{"compound": "orthorhombic Nb3NaO8", "space_group": "Pmmn", "system": "Nb-site Zr (Zr_Nb) (4-fold site), 1 in 12", "method": "r²SCAN", "substitutional energy [eV]": 0.83}
{"compound": "cubic In2RhIr", "space_group": "Fm-3m", "system": "(110) surface, 6.8 Å film", "method": "HSE", "remark": "doubtful: it includes the strain energy of another functional's geometry", "specific surface energy [J/m^2]": 1.31}
{"compound": "hexagonal Sn6Fe6Hf", "space_group": "P6/mmm", "system": "(10-11) surface, 4.1 Å film", "method": "GGA-PBEsol", "remark": "not the ground state", "work function φ [eV]": 4.52}
{"compound": "rhombohedral RhCu2I6", "space_group": "R-3", "method": "r²SCAN+SOC", "D(E) averaged from about 0.4 eV below to about 0.4 eV above E_F [states/eV per atom]": 0.779}
{"compound": "SrCa5Zn6", "space_group": "C2/m", "system": "neutral Ca vacancy (site 3 of 3), 36-atom cell", "method": "HSE", "D(E) averaged from about 0.4 eV below to about 0.4 eV above E_F [states/eV per atom]": 0.613}
{"compound": "stannite SnCdCu2Se4", "space_group": "I-42m", "system": "Sn-site Fe (Fe_Sn), 1 in 4", "method": "GGA-PBEsol", "substitutional energy [eV]": 1.00}
{"compound": "cubic BaF2", "space_group": "Fm-3m", "method": "HISS", "calculated energy band gap [eV]": 9.80, "observed": "band gap = 10.5 eV"}
{"compound": "orthorhombic CoHfSi", "space_group": "Pnma", "method": "SOGGA11", "D(E) averaged from about 0.4 eV below to about 0.4 eV above E_F [states/eV per atom]": 0.716}
{"compound": "hexagonal CuNiSrSi", "space_group": "P-6m2", "method": "GGA-PBEsol", "E_f [eV atom⁻¹]": -0.42}
{"compound": "Pt12GaPbAl2", "space_group": "I4/mmm", "method": "r²SCAN", "theoretical density [g/cm^3]": 17.98, "average nearest-neighbor distance ⟨d_NN⟩ [Å]": 2.741, "lattice constant a [Å]": 5.590, "lattice parameter c [Å]": 15.79, "Pb–neighbour distance averaged over the 12 closest atoms [Å]": 2.857, "Ga–neighbour distance averaged over the 12 closest atoms [Å]": 2.821}
{"compound": "tetragonal Rh9Nb2Sc", "space_group": "P4/mmm", "system": "Rh-site Pt (Pt_Rh) (site 4 of 4), 11.1% Pt", "method": "mBEEF", "D(E) averaged from about 0.4 eV below to about 0.4 eV above E_F [states/eV per atom]": 0.615}
{"compound": "orthorhombic AuPt2Ni2Sc", "space_group": "Imm2", "method": "r²SCAN", "D(E) averaged from about 0.4 eV below to about 0.4 eV above E_F [states/eV per atom]": 0.765, "arithmetic mean of the Voigt and Reuss shear moduli [GPa]": 78.88, "modulus of elasticity (Hill average) [GPa]": 208.2, "Poisson's ratio (Voigt–Reuss–Hill average)": 0.320, "speed of sound (longitudinal, polycrystalline) [km/s]": 4.629, "polycrystalline transverse sound velocity [km/s]": 2.384}
{"compound": "tetragonal AlWMoTa", "space_group": "I4/mmm", "method": "r²SCAN", "theoretical density [g/cm^3]": 12.49, "average nearest-neighbor distance ⟨d_NN⟩ [Å]": 2.746, "lattice constant a [Å]": 4.653, "lattice parameter c [Å]": 11.98, "Ta–neighbour distance averaged over the 14 closest atoms [Å]": 2.944, "Mo–neighbour distance averaged over the 14 closest atoms [Å]": 2.956}
{"compound": "triclinic Al3GaLa3", "space_group": "P-1", "system": "La-site Ba (Ba_La) (14-fold site), 1 in 12", "method": "WC", "remark": "doubtful: it includes the strain energy of another functional's geometry", "substitutional energy [eV]": 0.94}
{"compound": "orthorhombic ordered Zr0.5Ti0.5Ge0.5Si1.5", "space_group": "C2221", "system": "neutral Zr on the Si site (Zr_Si) (14-fold site), 36-atom cell", "method": "GGA-PBEsol", "D(E) averaged from about 0.4 eV below to about 0.4 eV above E_F [states/eV per atom]": 0.416}
{"compound": "orthorhombic PdK2F3Br", "space_group": "Amm2", "method": "GGA-PBEsol", "remark": "doubtful", "hole effective mass (harmonic mean over directions) [mₑ]": 1.667}
{"compound": "hexagonal In3AuRh2Y3", "space_group": "P-62m", "system": "In-site Cd (Cd_In), 16.7% Cd", "method": "WC", "D(E) averaged from about 0.4 eV below to about 0.4 eV above E_F [states/eV per atom]": 0.614}
{"compound": "rhombohedral BaCN2", "method": "mTASK", "calculated largest spacing between adjacent energy levels near the Fermi level [eV]": 5.126, "calculated HOMO-LUMO energy gap ΔE_HL [eV]": 5.126}
{"compound": "orthorhombic Rh5Ba2Ge4", "space_group": "Fmmm", "method": "HSE12s", "D(E) averaged from about 0.4 eV below to about 0.4 eV above E_F [states/eV per atom]": 0.350}
{"compound": "monoclinic AlSrSiN3", "space_group": "P21", "system": "neutral Al on the Sr site (Al_Sr), 48-atom cell", "method": "mBJ", "total spin magnetic moment of the cell [Bohr magnetons]": 1, "maximum local spin moment [Bohr magnetons]": 0.164}
{"compound": "triclinic CdRbGeAs2", "space_group": "P-1", "system": "(110) surface, 12.5 Å film", "method": "HISS", "E_vac − E_CBM [eV]": 2.40}
{"compound": "cubic Cu3MoSe4", "space_group": "P-43m", "system": "neutral Se vacancy (V_Se), 32-atom cell, from the pure elements", "method": "HSE", "remark": "doubtful: it includes the strain energy of another functional's geometry", "formation energy [eV]": 2.56}
{"compound": "orthorhombic Cu5Pd4", "space_group": "Immm", "system": "(001) surface, 10.6 Å film", "method": "HSE", "calculated energy band gap [eV]": 0.00}
{"compound": "Gd5Se2O10Br3", "space_group": "C2/m", "system": "Nb substituting for Se, 1 in 4", "method": "PET-OMat-S (machine-learned potential)", "substitutional energy [eV]": -3.68}